Calculated properties

Calculations on rocksalt ScN in No. 225 (-1.6% uniaxial strain along [110]) with SevenNet-l3i5 (machine-learned potential) yield a volume of 11.4 Å³ per atom. In the lab, unstrained ScN (Fm-3m) shows a volume of 10.94 Å³/atom (diffraction).